compound, symmetry, case, functional, remark, result, experiment
trigonal Lu2InN3, P-3m1, -, r2SCAN, -, average volume per atom 13 Å3/atom, -
tetragonal Na4LiTe3, I4/mcm, -, r2SCAN+rVV10, -, density ρ 3.82 g/cc; ΔE vs. competing phases 17 meV atom⁻¹; cohesive energy of the solid 2.75 eV per atom; Fermi-level density of states 0.18 per eV per atom, -
Sc3Os2Si, Fd-3m, -, r2SCAN, -, enthalpy of formation -0.6 eV per atom, -
hexagonal Mo3B, P6322, -, r2SCAN, -, total magnetic moment per atom 0.0 μB per atom, -
RbRhF3, Pm-3m, -, r2SCAN, -, "highest magnetic moment on any atom 0.81 Bohr magnetons; saturation magnetization 0.15 T; magnitude of the spin polarization at the Fermi level 100 %; lowest energy among non-FM spin configurations, referenced to FM 13 meV per magnetic atom", -
BaBeSiO4, F-43m, -, HSE06, -, calculated direct band gap 5.64 eV, -
monoclinic BaSrTi2O6, Cm, -, r2SCAN, -, average volume per atom 12 Å3/atom, -
monoclinic RbCuMnF6, C2/m, -, r2SCAN+U, -, total magnetic moment per atom 0.3 μB per atom, -
BaIn2, Imma, -, r2SCAN, -, calculated Eg 0.0 eV, -
monoclinic Co2Mn3F10, C2/m, -, r2SCAN+U, -, enthalpy of formation -2.7 eV per atom, -
CaY2I6, P312, -, r2SCAN+rVV10, -, density ρ 4.69 g/cc; cohesive energy of the solid 3.71 eV per atom; Fermi-level density of states 0.411 per eV per atom, -
trigonal LiFeO2, P3m1, -, "the learned potential PET-OMATPES, at its own relaxed structure and not DFT's", -, "V0 (MLIP-relaxed structure) 9.81 Å3/atom; ML-potential energy of formation for structures optimised with the same potential -1.828 eV per atom; ML-potential decomposition energy (negative if stable, all structures relaxed with the same potential) 34 meV atom⁻¹", "LiFeO2 (alloy, Fm-3m): formation enthalpy = -750.7 kJ/mol (solution calorimetry)"
CsSr2GdTe4, I4/mmm, -, r2SCAN+rVV10, -, enthalpy of formation -1.7 eV per atom, -
monoclinic Li3MnF5, Cc, -, PBE, -, density ρ 2.71 g/cc; ΔE vs. competing phases 54 meV atom⁻¹; cohesive energy of the solid 4.30 eV per atom, -
monoclinic K2SnF6, C2/m, no spin, r2SCAN+U, -, enthalpy of formation -3.0 eV per atom, -
monoclinic LiNd3YbNiO8, C2, -, r2SCAN+U, -, enthalpy of formation -3.0 eV per atom, -
monoclinic AgTiF6, C2, -, r2SCAN+U, the magnetic order is undecided, "highest magnetic moment on any atom 0.52 Bohr magnetons; saturation magnetization 0.10 T; magnitude of the spin polarization at the Fermi level 100 %; lowest energy among non-FM spin configurations, referenced to FM 0.0 meV per magnetic atom", -
Bi2Se3, P-3m1, -, HSE06+D3, -, calculated Eg 0.8 eV, Bi2Se3 (phase not stated): band gap = 0.3 eV (approximate value)
monoclinic Tl3Fe2Br2Cl7, C2/m, -, r2SCAN+U+rVV10, -, calculated Eg 1.9 eV, -
orthorhombic Co2P, -, -, r2SCAN+rVV10, -, "highest magnetic moment on any atom 1.20 Bohr magnetons; saturation magnetization 0.00 T; magnitude of the spin polarization at the Fermi level 0.0 %; lowest energy among non-FM spin configurations, referenced to FM -28 meV per magnetic atom", -
cubic Tl2GeBr6, Fm-3m, -, HSE06+D3, -, average volume per atom 30 Å3/atom, -
monoclinic BaY2Se4, C2/m, -, HSEsol, -, calculated Eg 2.4 eV, -
hexagonal UOs3B2, P6/mmm, -, PBE, -, average volume per atom 13 Å3/atom, volume = 13.10 Å³/atom (diffraction)
SrAlGeH, P-3m1, -, r2SCANh, -, average volume per atom 20 Å3/atom, -